Relaxed structures from a DFT study of Pb on As's site in As2Se3 (P21/c)

They can include metastable forms and reference structures, such as a clean host or a free molecule. Learned potentials proposed many of the starting structures, and made any amorphous part.

A periodic cell (As47PbSe72, charge +1), relaxed in r2SCAN+rVV10:
120
Lattice="0.1042 9.9959 12.0943 -0.1042 9.9959 -12.0943 -12.9675 9.9959 -0.0064" pbc="T T T"
Se -2.641 12.053 -10.745
Se -6.467 15.869 -10.248
As -11.36 18.034 -9.255
As -4.001 12.997 -8.999
Se -0.698 11.63 -8.142
Se -4.596 10.882 -7.972
Se -2.092 13.45 -7.477
Se -4.104 16.881 -7.528
Se -12.764 17.039 -7.52
Se -8.461 16.995 -7.522
Se -6.683 13.815 -7.234
As -6.079 11.74 -6.222
As -10.384 21.754 -6.218
As -2.776 8.075 -5.934
As -11.353 18.239 -5.925
As -7.045 18.219 -5.937
Pb -2.143 11.305 -5.442
Se -2.062 16.087 -4.915
Se -10.735 16.198 -4.857
Se -6.432 16.172 -4.859
Se -2.064 6.09 -4.827
Se -8.898 12.946 -4.59
Se -4.615 12.981 -4.627
Se -9.002 22.919 -4.58
Se -0.261 13.127 -4.377
Se -4.271 8.984 -4.209
Se -4.206 19.031 -4.229
Se -12.868 19.09 -4.179
Se -8.546 19.094 -4.216
As -4.893 6.886 -3.178
As -0.513 6.973 -3.185
As -4.818 16.932 -3.22
As -0.504 16.891 -3.223
As -9.136 16.985 -3.211
As -10.296 11.917 -2.877
As -6.127 21.916 -2.899
As -5.989 11.929 -2.823
As -10.432 21.983 -2.819
As -1.565 12.17 -2.632
Se -2.317 4.041 -1.896
Se -10.921 14.044 -1.928
Se -6.558 14.066 -1.861
Se -10.874 24.12 -1.781
Se -2.325 14.197 -1.637
Se -6.255 7.953 -1.466
Se -1.923 7.985 -1.471
Se -10.535 18 -1.483
Se -6.207 17.96 -1.489
Se -1.909 17.961 -1.503
Se -0.115 1.138 -1.191
Se -8.699 11.167 -1.214
Se -4.408 11.168 -1.181
Se -8.809 21.178 -1.185
Se -4.553 21.161 -1.22
Se -0.054 11.255 -1.012
As -3.946 3.263 -0.253
As -12.415 13.203 -0.209
As -8.165 23.243 -0.158
As -8.086 13.221 -0.142
As -3.857 13.204 -0.02
As -12.33 23.298 -0.007
As -4.848 6.728 0.131
As -0.524 6.734 0.11
As -4.825 16.727 0.119
As -9.1 16.79 0.086
As -0.511 16.786 0.127
As -9.16 26.747 0.123
Se -8.496 8.798 1.184
Se -4.207 8.772 1.198
Se -12.861 18.768 1.188
Se -8.474 18.823 1.177
Se -4.195 18.78 1.178
Se -12.854 28.834 1.208
Se -10.942 12.029 1.395
Se -6.73 22.038 1.447
Se -6.717 11.968 1.464
Se -2.423 11.965 1.519
Se -10.955 21.996 1.547
Se -2.04 5.865 1.806
Se -10.602 15.927 1.809
Se -6.343 15.882 1.84
Se -2.004 15.897 1.85
Se -10.66 25.91 1.858
As -2.621 7.956 2.844
As -11.251 18.019 2.833
As -6.923 17.998 2.847
As -6.93 7.992 2.85
As -2.643 17.986 2.854
As -12.163 13.377 2.974
As -8.116 12.999 3.185
As -3.828 12.951 3.249
As -12.427 22.972 3.241
As -8.15 23.032 3.179
Se -4.421 10.824 4.213
Se -0.048 10.843 4.204
Se -8.772 10.886 4.166
Se -8.684 20.897 4.176
Se -4.059 16.906 4.547
Se -12.64 16.982 4.552
Se -8.354 16.994 4.562
Se -10.753 13.866 4.848
Se -6.56 13.74 4.874
Se -2.224 13.722 4.891
Se -10.874 23.768 4.913
As -5.941 11.674 5.916
As -1.582 11.66 5.924
As -10.197 21.706 5.919
As -2.612 8.154 6.143
As -11.273 18.219 6.168
As -6.96 18.211 6.168
Se -6.364 16.147 7.231
Se -10.637 16.176 7.248
Se -4.549 12.9 7.506
Se -0.187 12.878 7.53
Se -12.819 19.023 7.876
Se -8.463 19.081 7.887
As -9.06 16.974 8.903
As -1.613 11.902 9.252
Se -6.59 14.061 10.161
Se -10.46 17.992 10.631

A periodic cell (As23PbSe36, charge +1), relaxed in r2SCAN+rVV10 with forces of up to 0.14 eV/Å left:
60
Lattice="0 9.9959 0 0.1042 0 12.0943 12.9675 0 0.0064" pbc="T T T"
As 3.73 6.807 0.096
As 8.099 6.792 0.111
As 12.413 6.808 0.074
Se 4.398 8.847 1.142
Se 0.017 8.855 1.143
Se 8.761 8.841 1.151
Se 1.902 2.01 1.415
Se 10.612 2.041 1.509
Se 6.253 2.075 1.465
Se 10.909 5.929 1.793
Se 2.187 5.954 1.774
Se 6.565 5.964 1.817
As 10.308 8.023 2.826
As 1.635 8.089 2.784
As 5.974 8.082 2.805
As 4.783 3.069 3.163
As 0.413 2.926 3.272
As 9.343 3.2 3.282
Se 0.106 0.73 4.131
Se 4.229 0.933 4.145
Se 8.607 1.009 4.183
Se 0.287 7.043 4.535
Se 8.863 6.965 4.507
Se 4.576 7.073 4.527
Se 2.054 3.827 4.839
Se 6.356 3.869 4.814
Se 10.92 3.861 4.907
As 2.708 1.782 5.866
As 7 1.821 5.864
Pb 11.013 1.252 6.013
As 10.282 8.073 6.125
As 6.012 8.25 6.129
As 1.68 8.315 6.093
Se 6.592 6.193 7.202
Se 2.402 6.287 7.158
Se 11.04 6.112 7.261
Se 8.431 3.039 7.438
Se 4.184 2.959 7.478
Se 8.81 9.014 7.837
Se 0.158 9.164 7.806
Se 4.546 9.155 7.869
Se 0.421 3.74 8.26
As 8.174 6.933 8.879
As 3.909 7.059 8.878
As 12.558 7.074 8.884
As 2.914 1.78 9.166
As 7.15 1.962 9.215
As 11.555 2.398 9.253
Se 1.989 3.929 10.053
Se 6.59 4.088 10.216
Se 10.739 4.31 10.443
Se 6.811 8.001 10.588
Se 11.099 8.034 10.569
Se 2.474 8.068 10.575
Se 8.851 1.212 10.783
Se 4.413 1.197 10.914
Se 12.81 1.165 10.866
As 5.046 3.289 11.908
As 9.241 3.227 12.024
As 0.48 3.11 12.072

A periodic cell (As23PbSe36, charge +1), relaxed in r2SCAN+rVV10:
60
Lattice="0 9.9959 0 0.1042 0 12.0943 12.9675 0 0.0064" pbc="T T T"
As 3.734 6.813 0.128
As 8.078 6.797 0.144
As 12.384 6.707 0.161
Se 8.773 8.84 1.165
Se 12.976 8.761 1.213
Se 4.377 8.867 1.16
Se 2.112 2.075 1.38
Se 6.172 2.103 1.503
Se 10.415 2.094 1.499
Se 2.246 5.918 1.832
Se 6.528 5.965 1.841
Se 10.828 5.875 1.878
As 1.639 8.038 2.843
As 5.953 8.089 2.829
As 10.288 8.008 2.865
As 8.825 2.982 3.11
As 0.59 2.85 3.16
As 4.736 3.082 3.257
Se 0.25 0.679 4.027
Se 8.309 0.832 4.055
Se 4.259 0.922 4.219
Se 0.276 7.01 4.593
Se 8.801 7.007 4.551
Se 4.577 7.073 4.575
Se 2.034 3.785 4.849
Se 6.332 3.864 4.883
Se 10.342 3.688 4.999
As 2.643 1.704 5.858
As 7.099 1.813 5.888
Pb 11.385 1.142 6.093
As 10.252 8.082 6.173
As 1.689 8.228 6.175
As 5.993 8.268 6.183
Se 8.919 3.182 6.872
Se 2.376 6.204 7.238
Se 10.996 6.086 7.267
Se 6.609 6.224 7.259
Se 4.019 3.047 7.436
Se 12.982 2.963 7.702
Se 0.181 9.057 7.928
Se 8.832 9.062 7.898
Se 4.463 9.171 7.881
As 12.535 6.93 8.928
As 8.184 6.986 8.929
As 3.894 7.065 8.921
As 2.6 2.121 9.127
As 11.495 2.028 9.348
As 6.669 2.113 9.435
Se 10.8 4.129 10.323
Se 2.274 4.18 10.286
Se 6.397 4.319 10.346
Se 6.798 8.035 10.632
Se 11.125 7.959 10.631
Se 2.448 8.053 10.623
Se 4.636 1.322 10.692
Se 8.434 1.294 10.872
Se 13.014 1.25 11.054
As 9.179 3.334 11.94
As 0.744 3.325 11.992
As 4.883 3.37 12.05

A periodic cell (As23PbSe36, charge +1), relaxed in HSE06 with forces of up to 0.20 eV/Å left:
60
Lattice="0 9.9959 0 0.1042 0 12.0943 12.9675 0 0.0064" pbc="T T T"
As 12.436 6.738 0.096
As 3.797 6.795 0.132
As 8.116 6.79 0.153
Se 2.45 1.806 0.912
Se 0.029 8.757 1.198
Se 4.476 8.816 1.192
Se 8.8 8.802 1.212
Se 10.488 2.086 1.464
Se 6.33 2.179 1.561
Se 2.278 5.92 1.798
Se 10.892 5.881 1.766
Se 6.615 5.949 1.862
As 10.344 7.947 2.849
As 1.665 8.013 2.805
As 6.006 8.042 2.868
As 9.29 3.138 3.249
As 4.854 3.083 3.262
As 0.11 2.796 3.385
Se 0.058 0.553 4.107
Se 4.274 0.954 4.2
Se 8.626 1.03 4.225
Se 8.9 6.905 4.526
Se 0.331 6.992 4.556
Se 4.617 7.038 4.584
Se 11.198 3.708 4.679
Se 1.832 3.712 4.82
Se 6.364 3.831 4.976
As 2.591 1.674 5.782
As 7.038 1.763 5.914
As 1.722 8.201 6.142
Pb 11.259 1.139 6.195
As 10.265 8.043 6.15
As 5.996 8.228 6.206
Se 11.007 6.082 7.246
Se 2.371 6.185 7.221
Se 6.607 6.193 7.276
Se 8.457 2.903 7.539
Se 3.825 2.968 7.46
Se 12.988 3.043 7.749
Se 0.188 9.034 7.849
Se 8.828 8.975 7.864
Se 4.465 9.085 7.883
As 8.189 6.924 8.931
As 12.561 6.941 8.884
As 3.897 7.004 8.906
As 2.114 2.247 9.002
As 7.125 1.923 9.296
As 11.432 2.107 9.393
Se 6.503 4.048 10.222
Se 2.048 4.273 10.256
Se 10.822 4.198 10.378
Se 2.511 8.005 10.631
Se 6.841 7.986 10.635
Se 11.168 7.962 10.585
Se 8.684 1.229 10.966
Se 12.924 1.27 11.05
Se 3.955 1.453 11.183
As 0.821 3.272 12.048
As 9.221 3.329 11.969
As 5.076 3.409 12.048

A periodic cell (As23PbSe36, net moment 1 μB), relaxed in HSE06 with forces of up to 0.12 eV/Å left:
60
Lattice="0 9.9959 0 0.1042 0 12.0943 12.9675 0 0.0064" pbc="T T T"
As 3.758 6.788 0.136
As 8.096 6.783 0.141
As 12.41 6.756 0.098
Se 0.02 8.785 1.188
Se 4.404 8.828 1.18
Se 8.757 8.815 1.184
Se 10.528 2.101 1.433
Se 1.955 2.134 1.475
Se 6.217 2.085 1.515
Se 2.235 5.942 1.814
Se 10.872 5.917 1.778
Se 6.566 5.977 1.841
As 1.636 8.046 2.817
As 10.301 7.988 2.839
As 5.968 8.072 2.843
As 4.8 3.061 3.227
As 9.236 3.124 3.189
As 0.467 2.712 3.359
Se 0.159 0.553 4.185
Se 4.242 0.948 4.222
Se 8.566 1.019 4.167
Se 8.884 6.956 4.534
Se 11.088 3.77 4.572
Se 0.305 7.006 4.562
Se 4.597 7.058 4.568
Se 1.97 3.742 4.92
Se 6.358 3.843 4.882
As 2.708 1.725 5.944
As 7.03 1.798 5.877
Pb 11.241 1.361 6.158
As 10.287 8.074 6.159
As 1.689 8.198 6.173
As 5.986 8.228 6.192
Se 10.982 6.05 7.197
Se 2.34 6.166 7.231
Se 6.605 6.182 7.239
Se 4.088 2.961 7.536
Se 8.425 2.963 7.5
Se 12.924 3.031 7.72
Se 0.147 8.996 7.875
Se 8.827 8.98 7.867
Se 4.467 9.066 7.886
As 8.184 6.913 8.899
As 12.523 6.882 8.862
As 3.882 6.971 8.897
As 2.692 2.029 9.29
As 7.031 1.982 9.257
As 11.508 2.054 9.345
Se 2.234 4.139 10.323
Se 6.488 4.089 10.26
Se 10.787 4.121 10.319
Se 11.149 7.945 10.562
Se 2.485 7.976 10.606
Se 6.828 7.966 10.607
Se 8.593 1.226 10.909
Se 4.306 1.256 10.94
Se 12.994 1.288 11.066
As 9.215 3.281 11.94
As 4.954 3.291 11.977
As 0.677 3.36 12.01

A periodic cell (As23PbSe36, charge -1), relaxed in HSE06:
60
Lattice="0 9.9959 0 0.1042 0 12.0943 12.9675 0 0.0064" pbc="T T T"
As 12.422 6.746 0.14
As 3.784 6.771 0.155
As 8.134 6.758 0.163
Se 0.067 8.799 1.169
Se 4.443 8.829 1.157
Se 8.795 8.818 1.158
Se 2.031 2.079 1.477
Se 6.19 2.05 1.48
Se 10.506 2.05 1.474
Se 2.258 5.978 1.848
Se 10.919 5.934 1.856
Se 6.601 5.973 1.867
As 10.335 8.047 2.843
As 1.655 8.102 2.833
As 6.011 8.093 2.827
As 0.5 2.853 3.225
As 4.79 3.05 3.195
As 9.133 3.12 3.181
Se 0.16 0.701 4.128
Se 8.455 0.997 4.143
Se 4.221 0.963 4.219
Se 8.904 7.06 4.543
Se 0.319 7.053 4.567
Se 4.637 7.101 4.566
Se 10.696 3.82 4.78
Se 2.024 3.787 4.862
Se 6.348 3.845 4.857
As 2.664 1.768 5.917
As 6.989 1.804 5.888
Pb 11.197 1.44 6.071
As 10.342 8.119 6.181
As 1.694 8.247 6.184
As 6.03 8.258 6.2
Se 11.02 6.072 7.211
Se 2.371 6.198 7.204
Se 6.659 6.196 7.215
Se 4.086 2.989 7.506
Se 8.412 2.977 7.494
Se 12.912 3.069 7.691
Se 0.166 9.011 7.9
Se 8.875 8.99 7.901
Se 4.509 9.063 7.904
As 8.232 6.904 8.894
As 12.549 6.89 8.879
As 3.909 6.958 8.889
As 2.694 2.035 9.244
As 7.036 1.98 9.235
As 11.53 2.068 9.323
Se 6.475 4.077 10.248
Se 2.251 4.139 10.294
Se 10.811 4.119 10.343
Se 2.515 7.949 10.611
Se 6.867 7.926 10.614
Se 11.17 7.93 10.589
Se 4.299 1.216 10.876
Se 8.598 1.209 10.89
Se 13.045 1.263 11.011
As 4.927 3.24 11.937
As 9.248 3.235 11.958
As 0.755 3.296 12.012

A periodic cell (As23PbSe36, net moment 1 μB), relaxed in HSE06:
60
Lattice="0 9.9959 0 0.1042 0 12.0943 12.9675 0 0.0064" pbc="T T T"
As 3.777 6.792 0.135
As 8.113 6.774 0.145
As 12.426 6.769 0.097
Se 0.04 8.798 1.183
Se 4.429 8.836 1.171
Se 8.78 8.81 1.177
Se 10.52 2.094 1.429
Se 1.94 2.139 1.469
Se 6.211 2.087 1.503
Se 10.902 5.92 1.783
Se 2.25 5.965 1.815
Se 6.581 5.973 1.845
As 10.326 7.995 2.836
As 1.657 8.07 2.817
As 5.991 8.078 2.835
As 4.798 3.07 3.214
As 9.206 3.115 3.176
As 0.454 2.745 3.349
Se 0.15 0.586 4.177
Se 4.231 0.969 4.224
Se 8.544 1.016 4.169
Se 8.903 6.968 4.53
Se 11.021 3.778 4.587
Se 0.324 7.026 4.559
Se 4.614 7.073 4.562
Se 1.969 3.76 4.915
Se 6.358 3.839 4.877
As 2.691 1.74 5.944
As 7.011 1.793 5.885
Pb 11.219 1.369 6.148
As 10.308 8.082 6.154
As 1.705 8.219 6.17
As 6.003 8.237 6.192
Se 11.009 6.057 7.19
Se 2.357 6.185 7.226
Se 6.62 6.187 7.233
Se 4.078 2.974 7.537
Se 8.419 2.963 7.498
Se 12.897 3.042 7.716
Se 0.165 9.006 7.876
Se 8.845 8.977 7.867
Se 4.489 9.077 7.889
As 8.203 6.908 8.894
As 12.543 6.892 8.861
As 3.901 6.98 8.895
As 2.678 2.04 9.288
As 7.021 1.977 9.253
As 11.485 2.061 9.339
Se 6.492 4.096 10.248
Se 10.764 4.134 10.307
Se 2.229 4.154 10.318
Se 2.502 7.984 10.606
Se 6.848 7.956 10.607
Se 11.162 7.95 10.56
Se 8.579 1.209 10.903
Se 4.298 1.253 10.926
Se 12.977 1.282 11.053
As 9.209 3.266 11.927
As 4.957 3.289 11.957
As 0.671 3.353 11.993

A periodic cell (As23PbSe36, charge +1), relaxed in DD-RSH-CAM:
60
Lattice="0 9.9959 0 0.1042 0 12.0943 12.9675 0 0.0064" pbc="T T T"
As 12.437 6.737 0.091
As 3.799 6.795 0.128
As 8.118 6.792 0.152
Se 2.448 1.79 0.916
Se 0.029 8.752 1.2
Se 4.479 8.812 1.194
Se 8.798 8.805 1.212
Se 10.48 2.086 1.47
Se 6.327 2.177 1.562
Se 2.282 5.925 1.799
Se 10.894 5.885 1.765
Se 6.616 5.957 1.861
As 1.665 8.014 2.81
As 10.34 7.947 2.851
As 6.007 8.045 2.873
As 4.853 3.089 3.258
As 9.284 3.139 3.253
As 0.112 2.8 3.384
Se 0.058 0.56 4.106
Se 4.27 0.96 4.195
Se 8.623 1.026 4.225
Se 8.903 6.899 4.531
Se 0.333 6.989 4.559
Se 4.618 7.033 4.584
Se 11.199 3.708 4.668
Se 1.84 3.712 4.816
Se 6.358 3.832 4.977
As 2.595 1.675 5.784
As 7.036 1.765 5.913
As 1.722 8.2 6.145
Pb 11.246 1.132 6.199
As 10.264 8.036 6.157
As 5.991 8.224 6.211
Se 11.007 6.072 7.245
Se 2.373 6.183 7.22
Se 6.611 6.188 7.277
Se 8.456 2.909 7.537
Se 3.831 2.967 7.463
Se 12.978 3.051 7.739
Se 0.193 9.037 7.853
Se 8.827 8.973 7.867
Se 4.463 9.092 7.888
As 8.19 6.921 8.932
As 12.558 6.942 8.878
As 3.9 7.003 8.904
As 2.107 2.249 8.993
As 7.12 1.922 9.29
As 11.436 2.111 9.394
Se 6.506 4.044 10.223
Se 2.055 4.264 10.267
Se 10.82 4.199 10.375
Se 2.514 8.012 10.627
Se 6.843 7.99 10.634
Se 11.172 7.968 10.581
Se 8.686 1.234 10.958
Se 12.921 1.266 11.052
Se 3.969 1.451 11.175
As 9.223 3.329 11.97
As 5.074 3.411 12.048
As 0.823 3.269 12.054

A periodic cell (As23PbSe36, net moment 1 μB), relaxed in DD-RSH-CAM with forces of up to 0.12 eV/Å left:
60
Lattice="0 9.9959 0 0.1042 0 12.0943 12.9675 0 0.0064" pbc="T T T"
As 3.758 6.79 0.137
As 8.096 6.785 0.143
As 12.41 6.759 0.1
Se 0.018 8.787 1.19
Se 4.404 8.83 1.181
Se 8.757 8.817 1.186
Se 10.527 2.101 1.432
Se 1.957 2.132 1.475
Se 6.216 2.084 1.515
Se 2.234 5.945 1.813
Se 10.872 5.919 1.778
Se 6.567 5.979 1.841
As 1.635 8.046 2.818
As 10.3 7.989 2.84
As 5.967 8.073 2.843
As 4.801 3.061 3.226
As 9.238 3.125 3.188
As 0.47 2.711 3.356
Se 0.161 0.555 4.183
Se 4.242 0.95 4.222
Se 8.564 1.022 4.165
Se 8.885 6.955 4.534
Se 11.083 3.772 4.573
Se 0.307 7.005 4.563
Se 4.598 7.056 4.569
Se 1.97 3.743 4.918
Se 6.357 3.845 4.881
As 2.707 1.727 5.942
As 7.028 1.801 5.876
Pb 11.233 1.357 6.161
As 10.287 8.069 6.16
As 1.688 8.195 6.174
As 5.987 8.226 6.193
Se 10.983 6.047 7.199
Se 2.34 6.165 7.232
Se 6.604 6.181 7.241
Se 4.086 2.962 7.535
Se 8.422 2.965 7.499
Se 12.926 3.035 7.72
Se 0.147 8.993 7.875
Se 8.828 8.977 7.866
Se 4.468 9.064 7.886
As 8.182 6.912 8.9
As 12.522 6.881 8.863
As 3.881 6.97 8.898
As 2.693 2.029 9.289
As 7.032 1.981 9.257
As 11.512 2.057 9.344
Se 2.236 4.137 10.324
Se 6.488 4.087 10.261
Se 10.786 4.12 10.319
Se 11.151 7.947 10.562
Se 2.486 7.977 10.606
Se 6.83 7.968 10.607
Se 8.594 1.225 10.907
Se 4.309 1.255 10.936
Se 12.995 1.288 11.065
As 9.215 3.279 11.94
As 4.954 3.288 11.976
As 0.68 3.357 12.011

A periodic cell (As23PbSe36, charge -1), relaxed in DD-RSH-CAM:
60
Lattice="0 9.9959 0 0.1042 0 12.0943 12.9675 0 0.0064" pbc="T T T"
As 12.421 6.748 0.141
As 3.784 6.773 0.156
As 8.133 6.761 0.164
Se 0.067 8.799 1.17
Se 4.443 8.831 1.159
Se 8.794 8.819 1.159
Se 6.189 2.049 1.48
Se 10.504 2.049 1.473
Se 2.031 2.078 1.475
Se 2.258 5.979 1.847
Se 10.919 5.936 1.857
Se 6.602 5.975 1.867
As 10.334 8.047 2.843
As 1.655 8.102 2.833
As 6.01 8.094 2.827
As 0.502 2.854 3.223
As 4.792 3.051 3.195
As 9.135 3.121 3.18
Se 0.161 0.704 4.127
Se 8.451 0.999 4.141
Se 4.22 0.965 4.219
Se 8.905 7.059 4.543
Se 0.321 7.053 4.567
Se 4.638 7.101 4.566
Se 10.697 3.822 4.777
Se 2.024 3.787 4.861
Se 6.348 3.847 4.855
As 2.664 1.77 5.917
As 6.988 1.806 5.886
Pb 11.191 1.436 6.075
As 10.342 8.116 6.182
As 1.695 8.245 6.185
As 6.03 8.256 6.201
Se 11.02 6.069 7.213
Se 2.371 6.196 7.205
Se 6.659 6.195 7.216
Se 4.085 2.991 7.506
Se 8.408 2.979 7.494
Se 12.913 3.073 7.693
Se 0.165 9.008 7.899
Se 8.877 8.988 7.901
Se 4.51 9.06 7.905
As 8.23 6.903 8.894
As 12.548 6.889 8.879
As 3.908 6.958 8.89
As 2.696 2.034 9.244
As 7.037 1.98 9.235
As 11.532 2.07 9.323
Se 6.475 4.075 10.248
Se 2.252 4.137 10.294
Se 10.811 4.118 10.343
Se 6.868 7.928 10.615
Se 11.171 7.931 10.589
Se 2.517 7.951 10.611
Se 4.3 1.214 10.875
Se 8.599 1.207 10.889
Se 13.046 1.262 11.01
As 4.928 3.238 11.936
As 9.248 3.232 11.957
As 0.755 3.295 12.011

A periodic cell (As23PbSe36, net moment 1 μB), relaxed in DD-RSH-CAM:
60
Lattice="0 9.9959 0 0.1042 0 12.0943 12.9675 0 0.0064" pbc="T T T"
As 3.777 6.795 0.136
As 8.113 6.776 0.146
As 12.425 6.771 0.098
Se 0.039 8.799 1.185
Se 4.429 8.838 1.172
Se 8.78 8.812 1.178
Se 10.519 2.093 1.427
Se 1.94 2.137 1.468
Se 6.21 2.086 1.503
Se 10.903 5.922 1.783
Se 2.25 5.967 1.815
Se 6.582 5.975 1.845
As 10.325 7.995 2.836
As 1.656 8.07 2.817
As 5.99 8.079 2.835
As 4.799 3.07 3.214
As 9.209 3.116 3.175
As 0.456 2.745 3.346
Se 0.152 0.588 4.176
Se 4.231 0.971 4.224
Se 8.54 1.018 4.167
Se 8.904 6.966 4.53
Se 11.02 3.781 4.587
Se 0.325 7.025 4.559
Se 4.616 7.072 4.563
Se 1.968 3.76 4.914
Se 6.358 3.84 4.876
As 2.692 1.742 5.943
As 7.01 1.795 5.884
Pb 11.211 1.368 6.151
As 10.307 8.079 6.156
As 1.706 8.217 6.171
As 6.004 8.235 6.193
Se 11.01 6.055 7.192
Se 2.356 6.184 7.228
Se 6.619 6.186 7.234
Se 4.077 2.976 7.537
Se 8.415 2.965 7.499
Se 12.899 3.046 7.718
Se 0.165 9.003 7.876
Se 8.846 8.975 7.866
Se 4.489 9.075 7.89
As 8.201 6.908 8.895
As 12.542 6.891 8.862
As 3.9 6.98 8.896
As 2.68 2.039 9.287
As 7.022 1.976 9.253
As 11.487 2.062 9.34
Se 6.492 4.095 10.248
Se 10.764 4.133 10.307
Se 2.229 4.152 10.318
Se 2.504 7.985 10.606
Se 6.849 7.957 10.607
Se 11.164 7.952 10.56
Se 8.58 1.207 10.901
Se 4.299 1.251 10.923
Se 12.978 1.281 11.051
As 9.209 3.263 11.925
As 4.956 3.287 11.956
As 0.672 3.351 11.992
